| compound | space group | case | theory | remark | result | expt. |
|---|---|---|---|---|---|---|
| LiNbO3-type ZnGeO3 | R3c | (11-20) surface, 7.6 Å film | DFT (PBE) | - | ionization potential 7.17 eV | - |
| In2TeSe | - | freestanding sheet | DFT (PBEsol) | doubtful | ionization potential 5.62 eV | - |
| lonsdaleite (carbon) | P6_3/mmc | (10-10) surface, 8.7 Å film, hydrogen-capped | HSEsol | - | calculated bandgap energy 2.88 eV | C (diamond, Fd-3m): band gap = 5.47 eV (undoped) |
| Ta2CN | P3m1 | - | DFT (PBEsol) | - | V/N 13.3 Å³ per atom | - |
| In2Ga2Se3Te | P3m1 | Sb substituting for Te, 1 in 4 | PBE+D4 | doubtful: it includes the strain energy of another functional's geometry | substitutional energy 0.96 eV | - |
| yttrium aluminum indium nitride (Y2Al3InN6) | C2/m | - | PET-OMat-S (machine-learned potential) | - | bulk elastic modulus 184 GPa | - |
| lanthanum bismuth aluminum oxide (LaBiAl2O6) | P4/mmm | - | DFT (r2SCAN) | - | ρ 7.711 g/cm³; average nearest-neighbor distance ⟨dNN⟩ 2.041 Å; mean nearest-neighbour (NN) distance of lanthanum for a coordination number of 12 2.666 Å; mean nearest-neighbour (NN) distance of bismuth for a coordination number of 12 2.666 Å | - |
| cobalt aluminum oxide (CoAlO3) | R-3 | (0001) surface, 8.6 Å film | DFT (PBEsol) | - | surface energy 1.54 J/m² | - |
| beta-trigermanium tetranitride | - | (0001) surface, 6.2 Å film | PBE+D3(BJ) | - | ionization potential 6.18 eV | - |
| Pb2SSe | R-3m | (11-20) surface, 8.5 Å film | revPBE | - | EA 3.30 eV | - |
| HfSiTe | P4/nmm | (100) surface, 9.1 Å film | MACE-MPA-0 (machine-learned potential) | - | surface energy 1.37 J/m² | - |
| chromium thiobromide | Pmmn | - | r2SCAN+rVV10 | - | max. atomic spin moment ms 2.779 μB | ordered moment = 3.09 μB (orthorhombic FeOCl-type, for Cr, 1.8 K, neutron powder diffraction) |
| BaPtSi3 | I4mm | - | DFT (PBEsol) | - | electronic DOS in a window of about ±0.4 eV centered on the Fermi energy 0.318 states/eV per atom | - |
| platinum nickel silicide (PtNi3Si4) | Pmc2_1 | neutral Pt self-interstitial, 32-atom cell, from the pure elements | DFT (PBEsol) | doubtful: it includes the strain energy of another functional's geometry | defect formation enthalpy ΔHf -0.06 eV | - |
| In4Te2SeS | Pm | freestanding sheet, 1 layer | revPBE+D3(BJ) | - | EA 3.93 eV | - |
| lanthanum yttrium oxide (La3YO6) | Cm | - | hybrid DFT (HSE06) | - | calculated largest energy gap near the Fermi level 5.387 eV; calculated E_LUMO − E_HOMO 5.387 eV | - |
| delta-WN | P-6m2 | (11-20) surface, 9.9 Å film | DFT (PBEsol) | - | electron work function 4.53 eV | WN (phase not stated): work function = 5 eV (capacitor top electrode material) |
| fluorite-type AuGa2 | - | (111) surface, 3.5 Å film | DFT (PBE) | - | electron work function 4.20 eV | - |
| gallium aluminum nitride (GaAlN2) | Pmc2_1 | Mg substituting for Al, 1 in 8 | PBE+D3 | doubtful: it includes the strain energy of another functional's geometry | substitutional energy 2.99 eV | - |
| tin germanide (SnGe4) | C2/m | - | DFT (PBE) | - | electronic DOS in a window of about ±0.4 eV centered on the Fermi energy 0.060 states/eV per atom | - |
| Cd4I3Br3Cl2 | - | freestanding sheet | DFT (r2SCAN) | - | calculated bandgap energy 3.16 eV | - |
| CaCdBr4 | P2/m | sheet, 1 layer | PBE+D3(BJ) | - | EA 3.99 eV | - |
| Rb2SiBrI5 | I4mm | (100) surface, 3.9 Å film | DFT (r2SCAN) | - | EA 4.47 eV | - |
| low kalsilite (KAlSiO4) | - | Fe substituting for Si, 1 in 6 | DFT (r2SCAN) | - | M_tot per cell 3.999 μB; max. atomic spin moment ms 3.327 μB | - |
| C49 HfSi2 | Cmcm | neutral O interstitial, 30-atom cell | DFT (PBEsol) | - | maximum host-atom displacement Δr_max 0.312 Å | - |
| NbMoCr2N2 | P4mm | - | DFT (PBE) | - | unit-cell parameter a 2.999 Å; length of lattice vector c 7.309 Å; ρ 8.105 g/cm³; average nearest-neighbor distance ⟨dNN⟩ 2.045 Å; minimum atomic pair distance r_min 1.956 Å | - |
| indium aluminum arsenide (InAl2As3) | P3m1 | (11-20) surface, 6.2 Å film | WC | - | ionization potential 5.17 eV | - |
| TaTiSi2 | Cmmm | - | r2SCAN+SOC | - | electronic DOS in a window of about ±0.2 eV centered on the Fermi energy 0.463 states/eV per atom | - |
| β-trisilicon tetranitride | - | neutral Li interstitial, 28-atom cell | DFT (PBE) | doubtful | M_tot per cell 0.003 μB; max. atomic spin moment ms 0.000 μB | - |
| TiWAl4 intermetallic | Amm2 | - | r2SCAN+SOC | - | calculated bandgap energy 0.00 eV | - |
| indium gallium aluminum phosphide (InGa2Al2P5) | Cm | - | GFN1-xTB (tight binding) | - | G_VRH 36.49 GPa; Young's modulus (Voigt–Reuss–Hill average) 93.46 GPa; frequency of the highest optical mode at Γ in the computed cell 400.3 cm⁻¹; VRH Poisson's ratio 0.281; Vickers hardness predicted by an empirical model 5.510 GPa; polycrystalline longitudinal elastic wave velocity vl 5.923 km s⁻¹ | - |
| hafnium titanate | C2 | (100) surface, 7.3 Å film | HSEsol | - | ionization potential 8.84 eV | - |